Calculated properties

Within MACE-MPA-0 (machine-learned potential), the (101) surface of rutile GeO2 (P42/mnm) (7.3 Å film) is found to have a surface energy per unit area of 1.4 J m-2.

Within LDA, the CuPt-ordered Ga2PAs(11-20) surface (8.0 Å thick layer) is found to have an EA of 4.1 eV.

Within rigid-ion Morse (force field), monoclinic ZrO2 is found to have a V/N of 12 Å^3/atom. Measurements on ZrO2 (P21/c) find a volume of 11.74 Å³/atom (diffraction).

The Se_{S}^0 defect in W2SSe3 (P-1) (supercell size: 24 atoms) was studied in PBE0@PBE, where its calculated largest Eg near the Fermi energy equals 2.087 eV and its calculated energy gap between occupied and unoccupied states equals 2.087 eV.

FePd2Ni4 (C2/m) was studied in EAM (force field), where its bulk elastic modulus equals 152 GPa.

CsK3Ag2SbBi (Pm) was studied in PBE, where its enthalpy of mixing ΔH_mix from the Amm2 end members K4Ag2SbBi and Cs4Ag2SbBi equals 12.79 meV atom⁻¹.

The Au_{Pt} defect (next to 2 Ag, 4 Al, 4 Cu and 2 Pt) in intermetallic Pt5AgCu3Al3 (P2/m) (Au doping level: 20%) was studied in PBEsol, where its unit-cell parameter a equals 5.571 Å, its unit-cell edge length b equals 3.627 Å, its lattice parameter c equals 8.769 Å, its average of the 12 shortest interatomic distances from the doping site equals 2.747 Å and its per-atom volume change ΔV/V0 equals 1.669 %.

Within rev-vdW-DF2, a two-dimensional crystal of SrBiS2F (P4/nmm) (thickness 1 layer) is found to have an EA of 4.5 eV.

Ge7C (P-43m) was studied in GFN1-xTB (tight binding), where its HV (empirical estimate) equals 5.469 GPa, its longitudinal sound speed in the polycrystalline material equals 5.099 km/s, its isotropic aggregate VS equals 2.670 km/s and its θD from elastic constants equals 320.9 K.

intermetallic Li3Ag3Sn2 (Pmm2) was studied in r2SCAN+SOC, where its DOS within ~0.4 eV of EF equals 0.258 states/eV per atom.

Within PBE, a two-dimensional crystal of hafnium zirconium vanadium selenide (HfZrVSe6) is found to have a magnetization M of 0.1 Bohr magnetons per atom.

Within PBE+D3(BJ), the alpha′-Ga2S3(010) surface (Cc) (6.6 Å thick layer) is found to have a calculated band-gap energy of 2.1 eV. In experiments on bulk Ga2S3 (monoclinic, Cc), the band gap is 3.05 eV (single crystal, 300 K, thermoreflectance).

the In2Al2PAs3(010) surface (Cm) (8.2 Å thick layer) was studied in HSE06@PBE, where its calculated band-gap energy equals 1.9 eV.

A neutral O vacancy (4-fold site) in InGaAl2O6 (R3) (40-atom cell) was studied in PBE, where its average outward movement of the atoms coordinating the defect site equals -0.044 Å and its maximum host-atom displacement equals 0.517 Å.

A (10-10)-oriented surface of tantalum niobium nitride (TaNb2N3) (P-62m) (8.9 Å thick layer) was studied in PBE, where its DOS within ~0.2 eV of EF equals 0.379 states/eV per atom.

Within r²SCAN, the B1 ZnO(001) surface (13.0 Å thick layer) (remark: doubtful: it includes the strain energy of another functional's geometry) is found to have a surface energy per unit area of 0.9 J m-2.